When unstrained ZrO2 (P21/c) is measured, the band gap is 5.5 eV. monoclinic ZrO2 in P21/c (+2% uniaxial strain along [010]) was studied in DFT (r2SCAN), where its computed E_gap equals 4.16 eV.
Within vdW-DF, orthorhombic SnWO5 in Amm2, no. 38 (remark: doubtful: the gap is so narrow that the bands may be inverted) is found to have a directionally averaged hole effective mass (harmonic mean) of 2.041 m0.
hexagonal Gd2O3 in P-3m1 (-1% biaxial strain in the (0001) plane) was studied in rigid-ion Morse (force field), where its ΔE vs. the undeformed cell equals 1.843 meV atom⁻¹ and its avg. in-plane stress (+ = tension) equals -2.000 GPa.
orthorhombic NbVAsP in Imm2, no. 44 was studied in optB88-vdW, where its computed E_gap equals 0.00 eV.
Within DFT (LDA), Zr3GeO8 in P-4m2 is found to have a computed Eg^dir of 0.988 eV.
Within WC, In2PAs in P3m1 (P3m1 order with 12% unlike pairs) (remark: doubtful: it includes the strain energy of another functional's geometry) is found to have an E_rel (reference: P3m1 ordering, 25% unlike pairs) of -0.188 meV atom⁻¹.
hexagonal ScP (scandium phosphide) in P63mc, no. 186 (lattice parameters set to InP values) was studied in DFT (LDA), where its single-crystal elastic constant C11 equals 82.45 GPa, its single-crystal elastic constant C12 equals 62.10 GPa, its single-crystal elastic constant C13 equals 64.24 GPa, its single-crystal elastic constant C33 equals 54.17 GPa and its single-crystal elastic constant C44 equals 11.55 GPa.
Within DFT-PBE, tetragonal SnSe2 (tin diselenide) in I-42d, no. 122 (remark: without LO-TO splitting) is found to have an ω_max(Γ) of 231 1/cm.
monoclinic TaMoTe4 in P2/m, no. 10 was studied in r²SCAN+rVV10, where its V/N equals 26.7 Å³ per atom.
γ-TiCu (-0.8% axial strain in the [100] direction) was studied in DFT-PBE, where its DOS within ~0.2 eV of EF equals 0.623 states/eV per atom, its average vF equals 3.799 10⁵ m/s, its ΔE vs. the undeformed cell equals 0.428 meV atom⁻¹ and its uniaxial normal stress (compression negative) equals -0.836 GPa.
monoclinic NiCu5 in C2/m, no. 12 (under biaxial strain of -1.5% in the (001) plane) was studied in DFT-PBEsol, where its DOS within ~0.2 eV of EF equals 0.407 states/eV per atom, its ΔE vs. the undeformed cell equals 6.049 meV atom⁻¹ and its avg. in-plane stress (+ = tension) equals -5.696 GPa.
Within DFT-PBE, rhombohedral YAgF4 in R-3m, no. 166 is found to have a density of 4.951 g/cm^3, an average nearest-neighbor distance ⟨dNN⟩ of 2.294 Å, a unit-cell edge length a of 3.969 Å, a cell length c of 20.11 Å and a mean bond length between the Y site and its 8 nearest neighbours of 2.296 Å.
Within PET-OMat-S+D3(BJ) (machine-learned potential), tetragonal Cu2PbSiSe4 in I-4, no. 82 is found to have a V/N of 24.2 Å³ per atom.
tetragonal AgZn in P4/mmm, no. 123 was studied in DFT (r2SCAN), where its lowest Γ-point phonon frequency excluding acoustic modes (imaginary reported as negative) equals 152.2 1/cm.
Within DFT (r2SCAN), monoclinic MgZnO2 in Cm, no. 8 (under biaxial strain of +2% in the (100) plane) is found to have an electron effective mass of 0.30 m0.
Within MACE-MPA-0 (machine-learned potential), Al8C3Si3 in Cm (+3% biaxial strain in the (001) plane) is found to have a ΔE vs. the undeformed cell of 9.018 meV atom⁻¹ and an avg. in-plane stress (+ = tension) of 2.650 GPa.
In the lab, AlN (P63mc) shows a volume of 10.43 Å³/atom (diffraction). Within DFT-PBEsol, w-aluminum nitride is found to have a V/N of 10.5 Å³ per atom.
Within SevenNet-l3i5 (machine-learned potential), cubic NiPt in Pm-3m, no. 221 (remark: doubtful: the cell is unstable against strain in DFT) is found to have a single-crystal elastic constant C11 of 160.6 GPa, a single-crystal elastic constant C12 of 215.4 GPa and a single-crystal elastic constant C44 of 133.1 GPa.
Within DFT-PBE, CoPtGeSi in Pmn21 is found to have a V/N of 14.4 Å³ per atom.
Sr2MnFeO6 in P4/mmm was studied in DFT-PBEsol, where its V/N equals 10.9 Å³ per atom.
Within DFT-PBEsol, a two-dimensional (2D) nanosheet of CoBiSbTe4 is found to have a magnetic moment of 0.15 μB/atom.
orthorhombic Na2FBr in Pmmn, no. 59 (under biaxial strain of -1.6% in the (100) plane) was studied in DFT-PBE, where its first-shell Na bond distance (max.) equals 2.489 Å and its strain perpendicular to the (100) plane equals 0.765 %.
trigonal WMoS2Se2 in P-3m1, no. 164 (+0.5% axial strain in the [1-100] direction) was studied in PBE+D3(BJ), where its ΔE vs. the undeformed cell equals 0.259 meV atom⁻¹ and its uniaxial normal stress (compression negative) equals 1.014 GPa.
Within SevenNet-l3i5 (machine-learned potential), orthorhombic Al4PAs3 in Pmm2, no. 25 (remark: without LO-TO splitting) is found to have an ω_max(Γ) of 407 1/cm.